When triclinic Sn5Pb3S2Se2Te4 (No. 1) is calculated with HSEsol (remark: doubtful: the gap is so narrow that the bands may be crossed or inverted), the theoretical band gap is 0.0 eV.
Experimentally, SrTiO3 (I4/mcm) has a band gap of 3.25 eV (perovskite, single crystal, 8 K, time-gated photoluminescence). We ran HSE06 hybrid DFT on tetragonal STO and found that its theoretical band gap is 3.3 eV.
As measured, Al4C3 (R-3m) has a band gap of 3.0 eV (approximate value). When rhombohedral aluminum carbide is calculated with r2SCAN+D4, the theoretical band gap is 1.7 eV.
Measurements on MoO3 (α) find a band gap of 3.0 eV (approximate, reported values vary from 2.7 to 3.2 eV). We ran PBEsol+U on hexagonal molybdenum(VI) oxide (No. 191) and found that its theoretical band gap is 0.3 eV.
We ran DFT (PBE) on rhombohedral KScSTe(11-20) surface (No. 160) (8.1 Å film) and found that its theoretical band gap is 1.6 eV.
When a sheet of rhombohedral InGaSSe (No. 160) (3 layers) is calculated with HSE06@PBE, the theoretical band gap is 1.4 eV.
When a (110) film of gallium antimonide (about 9 Å thick, with P for the outermost Sb) is calculated with PBEsol+D3, the theoretical band gap is 0.4 eV.
Experiment gives Bi2Te2Se (R-3m) a band gap of 0.3 eV (n-type). When a sheet of rhombohedral Bi2Te2Se (No. 166) (1 layer) is calculated with GLLB-SC, the theoretical band gap is 1.7 eV.
We ran HSE06@PBE on rhombohedral CdZnS2(11-20) surface (No. 160) (5.9 Å film) and found that its theoretical band gap is 3.1 eV.
In the lab, bulk ZnO (wurtzite, P63mc) shows a band gap of 3.35 eV (300 K, direct). When zinc oxide(10-10) surface (11.2 Å film) is calculated with HSE06@PBE, the theoretical band gap is 2.6 eV.
When orthorhombic CoNiB2(100) surface (No. 31) (5.9 Å film) is calculated with DFT (PBEsol), the theoretical band gap is 0.0 eV.
We ran r2SCAN+D3(BJ) on monoclinic In3Ga3Se2Te4 (No. 8) and found that its theoretical band gap is 0.9 eV.
Measurements on InGaO3 (β-Ga2O3 type, C2/m) find a band gap of 3.3 eV (approximate). When InGaO3 (R-3) is calculated with PBE+D3(BJ), the theoretical band gap is 1.4 eV.
When the (100) surface of MgZnF4 (P-421m) (9.5 Å film) is calculated with PBEsol+D3(BJ), the theoretical band gap is 4.5 eV.
In experiments on LaFe2Ge2 (I4/mmm), the band gap is 0 eV (a metal, no gap). We ran DFT (PBE) on LaFe2Ge2 (I4/mmm) and found that its theoretical band gap is 0.0 eV.
Experiment gives Cu2MnGeS4 (Pmn21) a band gap of 2.21 eV. We ran DFT (PBE) on wurtzite-stannite Cu2MnGeS4 and found that its theoretical band gap is 0.3 eV.